Simulation summary

hexagonal GeTa (P63/mmc) was studied in GGA-PBEsol, where its average DOS within approximately ±0.2 eV of the Fermi level equals 0.847 states/eV per atom. tetragonal Ge3Ru2 (I4/mmm) was studied in r2SCAN meta-GGA, where its lowest zone-center optical phonon frequency (negative if imaginary) equals 82.53 cm⁻¹. In experiments on RbS2Y (R-3m), the band gap is 4.04 eV (doped, band edge in photoluminescence excitation). Within HSE06@PBE, rhombohedral RbS2Y (R-3m) is found to have a calculated E_gap of 3.3 eV. Within DFT-LDA, β-brass (CuZn) (Pm-3m) is found to have an average DOS within approximately ±0.2 eV of the Fermi level of 0.237 states/eV per atom and a mean magnitude of the group velocity on the Fermi surface of 13.74 10⁵ m/s.